Simulation summary

Ta2Co3NiSi6 (R3m, no. 160), at 12 GPa by GGA-PBEsol -> volume 13 Å3/atom
Mn2FeAl3 (P4/mmm, no. 123) by GGA-PBEsol -> volume 12 Å3/atom
Cd5SSeTe3 (Cm, no. 8), +3% biaxial strain in the (001) plane by Stillinger-Weber (force field) -> volume 32 Å3/atom
V2Au (C2/m, no. 12), +1% biaxial strain in the (100) plane by r²SCAN -> volume 15 Å3/atom
Mn2FeAl (Fm-3m) by PET-OMat-S (machine-learned potential) (remark: not the ground state) -> volume 12 Å3/atom
Li2PtH6 (Fm-3m, no. 225), -2% uniaxial strain along [110] by MACE-MPA-0+D3(BJ) (machine-learned potential) -> volume 8 Å3/atom
CaNiSn (P4/nmm), +2% uniaxial strain along [001] by r²SCAN -> volume 23 Å3/atom
MgPd3 (Pmmn, no. 59) by PET-OMat-S (machine-learned potential) -> volume 16 Å3/atom
rhombohedral Lu6MoO12 (R-3, no. 148) by r²SCAN -> volume 13 Å3/atom
Ta5TiSi8 (Amm2, no. 38) by PET-OMAD-S (machine-learned potential) -> volume 15 Å3/atom
Hf2Ni2GaBi (P-4m2, no. 115) by PET-OMat-S+D3(BJ) (machine-learned potential) -> volume 18 Å3/atom
Ca2Pt2GaSn3 (Cm, no. 8), at 0.5 GPa by GGA-PBEsol -> volume 21 Å3/atom
antifluorite Rb2O, at 0.5 GPa by optB88-vdW -> volume 26 Å3/atom; vs measured: Rb2O (Fm-3m) at ambient pressure: volume 25.52 Å³/atom (diffraction)
Bi2As2Se3Te3 (R3m) by rev-vdW-DF2 -> volume 28 Å3/atom
MoGe2 (P6222, no. 180) by r²SCAN -> volume 15 Å3/atom; vs measured: MoGe2 (Pnma): volume 15.65 Å³/atom (diffraction)
HfZr2Ru4Ge2Si2 (Immm, no. 71) by r2SCAN+D3(BJ) -> volume 16 Å3/atom
AtBr2Cl (Cmc21) by rVV10 (remark: doubtful: it relaxed to a cell whose proportions differ from the given one's by over 8%) -> volume 34 Å3/atom
Bi4Ti3O12 (I4/mmm), at 2.5 GPa by PET-MAD-S 1.6 (machine-learned potential) -> volume 12 Å3/atom; vs measured: Bi4Ti3O12 (Fmmm) at ambient pressure: volume 12.97 Å³/atom (diffraction)
Y2Hg2In (P4/mbm), -4.5% biaxial strain in the (100) plane by GGA-PBEsol -> volume 24 Å3/atom
Pb3Ti2SnO9 (Cm, no. 8), -3% uniaxial strain along [001] by GGA-PBEsol -> volume 13 Å3/atom
As4N6O (Pnnm, no. 58) by HSE -> volume 16 Å3/atom
Cs2MgZnP2 (P-4m2, no. 115) by PET-OMat-S (machine-learned potential) -> volume 30 Å3/atom
TiNiGe (P-62m, no. 189) by GGA-PBEsol -> volume 13 Å3/atom
Cu2MnGeSe4 (I-42m, no. 121) by PET-OMat-S (machine-learned potential) -> volume 23 Å3/atom
double perovskite LiLa2TaO6 by TM -> volume 13 Å3/atom
LaNi (P63/mmc, no. 194) by BEEF-vdW -> volume 24 Å3/atom
CsK2MnO4 (I-42m, no. 121) by r²SCAN -> volume 20 Å3/atom
ScAgSe2 (P-3m1), +0.75% biaxial strain in the (10-10) plane by GGA-PBEsol -> volume 21 Å3/atom
C9H11NS3 (P1, no. 1) by HSE06+D3 -> volume 12 Å3/atom
Hf3Sc3Rh4In6 (Amm2, no. 38) by GAM -> volume 20 Å3/atom
WTa5Ti2 (P-4m2, no. 115) by GGA-PBEsol -> volume 17 Å3/atom
Ba2TiTaO6 (Fm-3m, no. 225) by r2SCAN-L -> volume 13 Å3/atom